Calculated properties

monoclinic Zr₂Te₃Se in Cm was studied in r²SCAN, where its near-Fermi-level density of states (DOS, window half-width ≈ 0.4 eV) equals 0.263 states/eV per atom, its Voigt–Reuss–Hill shear modulus equals 29.48 GPa, its Young's modulus E in the Hill approximation equals 74.24 GPa, its highest Γ-point phonon frequency of the simulation cell equals 215.1 cm^-1, its ΔE_mix vs. C2/m ZrTe₂ and C2/m ZrSe₂ equals -8.439 meV atom⁻¹ and its Poisson's ratio (Voigt–Reuss–Hill average) equals 0.259. epsilon-Ni₃N (112̄0) (6.8 Å thick) was studied in r²SCAN, where its WF equals 4.6 eV. Within HSE, the (001) surface of LaPdGe2 in Cmcm (6.6 Å film) is found to have a near-Fermi-level density of states (DOS, window half-width ≈ 0.2 eV) of 0.618 states/eV per atom. The (0001) surface of Ag3In in P63/mmc (9.5 Å film) was studied in GGA-PBEsol, where its near-Fermi-level density of states (DOS, window half-width ≈ 0.2 eV) equals 0.357 states/eV per atom. Within GGA-PBEsol, monoclinic FrAsSe₃ in P2₁ (remark: without LO-TO splitting) is found to have a highest optical phonon frequency at Γ of 302 cm^-1. orthorhombic GeCSi₆ in Cmm2 was studied in GFN1-xTB (tight binding) (remark: doubtful: the cell and its end members may not have kept one structure), where its ΔE_mix vs. Cmme GeSi₃ and Cmme CSi₃ equals -24.98 meV atom⁻¹. orthorhombic LaPSe (110) in Pnma (10.3 Å thick) was studied in r²SCAN, where its calculated lowest direct bandgap equals 0.749 eV. HfVZrCrN4 in Pmm2 was studied in r2SCAN+rVV10, where its formation energy from the elements equals -1.5 eV per atom. The (11-20) surface of MgCd2Hg2Te5 in R3m (9.2 Å film) was studied in r²SCAN, where its surface energy per unit area equals 0.2 J/m². A free-standing 2D crystal of Cu₂CrS₄ was studied in HSE, where its ionisation energy equals 6.0 eV. Within r²SCAN, BaMnAlIn2 in P4/mmm is found to have a ΘD (elastic) of 285.0 K. hcp Ba (101̄0) in P6₃/mmc (11.3 Å thick) was studied in HSE03, where its calculated E_gap equals 0.0 eV. In the lab, bulk Ba (Im-3m) shows a band gap of 0 eV (a metal, no gap). monoclinic PdAu₂Sn₄ (010) in C2/m (10.4 Å thick) was studied in HSE (remark: doubtful: it includes the strain energy of another functional's geometry), where its surface energy per unit area equals 0.8 J/m². A neutral Al vacancy in V7Al in Cmmm (32-atom cell, Al-rich) was studied in GAM (remark: doubtful: it includes the strain energy of another functional's geometry), where its formation energy E_f equals 4.0 eV. Within GGA-PBEsol, a neutral cobalt vacancy (next to 8 Co and 4 Ni) in tetragonal MnCo₅Ni₂ in P4/mmm (32-atom supercell) is found to have a near-Fermi-level density of states (DOS, window half-width ≈ 0.4 eV) of 1.368 states/eV per atom, a spin polarization ratio near the Fermi energy of -24.35 %, a net spin magnetisation per cell of 45.11 μ_B and a maximum local spin moment of 2.658 μ_B. hexagonal Ti₄AuN₃ in P6₃/mmc was studied in LDA, where its near-Fermi-level density of states (DOS, window half-width ≈ 0.4 eV) equals 0.441 states/eV per atom.